DFT (r2SCAN) run on In3PAsSb (Cm) finished: minimum nearest-neighbour distance = 2.563 Å
PET-OMAD-S (machine-learned potential) run on Cu3HgC (R-3m), Pb_Hg, 1-in-7 replacement finished: substitution energy = 0.49 eV
MACE-MPA-0 (machine-learned potential) run on Pd6SiGe2 (P3) finished: shear sound speed (polycrystalline) = 2.060 km/s, θ_D from elastic constants = 279.1 K
DFT-PBEsol run on Cd2SSe (P3m1), (11-20) surface, 4.3 Å film (remark: doubtful: it includes the strain energy of another functional's geometry) finished: E_surf = 0.30 J/m^2
rev-vdW-DF2 run on monoclinic cesium dihydrogen phosphate (P2_1/m), neutral Va_Cs, periodic cell with 32 atoms (remark: doubtful: the cell's symmetry or starting geometry may have kept it from a lower structure) finished: maximum local spin moment = 0.148 μB
HSE06@PBE run on Ge2SiN4 (P2_1/m), C_N (site 1 of 4), 1-in-16 replacement (remark: doubtful) finished: calculated largest spacing between adjacent energy levels near the Fermi level = 1.821 eV
DFT-PBEsol run on SnGeO4(0 1 0) slab (Cmmm), 6.6 Å thick layer finished: ionisation energy = 7.72 eV
PET-MAD-S 1.6+D3(BJ) (machine-learned potential) run on zinc blende copper(I) chloride finished: cell volume per atom = 18.8 Å^3/atom [experimental value: volume 19.90 Å³/atom (diffraction)]
HSE06@PBE run on Cs2SnF6 (P-3m1), (11-20) surface, 12.6 Å film finished: calculated min. direct gap = 7.550 eV
DFT-PBEsol run on Zn3S2Se (R3m), neutral Va_Se, periodic cell with 24 atoms finished: avg. 1NN radial relaxation around the defect (+ outward, − inward) = -0.237 Å, maximum host-atom displacement = 0.471 Å
PBE+D3(BJ) run on Mo3S4Se2 (Cm), two-dimensional crystal, layer count 2 finished: mean distance to the closest neighbouring atom = 2.427 Å, z_max − z_min of the atomic positions = 9.473 Å, mean interlayer d-spacing = 6.177 Å
DFT-PBE run on BaAgBi(11-20) slab (P6_3/mmc), 9.8 Å thick layer (remark: doubtful: it includes the strain energy of another functional's geometry) finished: E_surf = 0.55 J/m^2
DFT-PBE run on RuIr (P4/mmm), (110) surface, 5.7 Å film finished: mean density of states in a window of roughly ±0.2 eV centred on E_F = 1.448 states/eV per atom
DFT-PBE run on W2Mo(0 1 0) slab (Fmmm), 6.8 Å thick layer finished: mean distance to the closest neighbouring atom = 2.693 Å, height difference between the highest and lowest nuclei in the film = 4.353 Å, minimum nearest-neighbour distance = 2.693 Å
PET-OMat-S (machine-learned potential) run on InGaAlAs3(0 1 0) slab (Cm), 8.2 Å thick layer finished: E_surf = 0.55 J/m^2
hybrid DFT (HSE06) run on CuTlSe2 (I-42d), (110) surface, 8.3 Å film finished: electron affinity = 4.69 eV
DFT-PBE run on 4H-germanium (P6_3/mmc) finished: length of lattice vector a = 4.073 Å, lattice parameter c = 13.34 Å, density = 5.035 g/cm^3, mean distance to the closest neighbouring atom = 2.492 Å, closest contact distance among atoms other than hydrogen = 2.488 Å [experimental value: a = 3.99, c = 13.107 Å (4-layer polytype, powder X-ray diffraction refinement); Ge (diamond cubic, Fd-3m): density 5.35 g/cm³ (given as specific gravity)]
MACE-MPA-0 (machine-learned potential) run on SnSiO4(1 0 0) slab (Pmn2_1), 5.9 Å thick layer finished: E_surf = 0.58 J/m^2
DFT (r2SCAN) run on LiScO2 (P41212), (001) surface, 6.6 Å film finished: E_surf = 1.35 J/m^2
DFT-PBEsol run on ScInN2(0 0 1) slab (I4_1/amd), 6.8 Å thick layer finished: ionisation energy = 3.91 eV
HSE06@PBE run on In2S3 (R-3c), (0001) surface, 11.6 Å film finished: calculated energy band gap = 1.71 eV [experimental value: bulk In2S3 (beta, tetragonal, I41/amd): band gap 2.0 eV (single crystal, optical absorption)]
r²SCAN+D3(BJ)-ATM+SOC run on PtAgCuZn(1 1 0) slab (Pmm2), 8.9 Å thick layer finished: mean density of states in a window of roughly ±0.2 eV centred on E_F = 0.344 states/eV per atom
DFT-PBEsol run on YInN2(1 1 0) slab (P4/mmm), 4.8 Å thick layer finished: mean distance to the closest neighbouring atom = 2.270 Å, height difference between the highest and lowest nuclei in the film = 2.444 Å, minimum nearest-neighbour distance = 2.253 Å
optB88-vdW run on Ru3Ga (P6_3/mmc) finished: mean density of states in a window of roughly ±0.2 eV centred on E_F = 1.425 states/eV per atom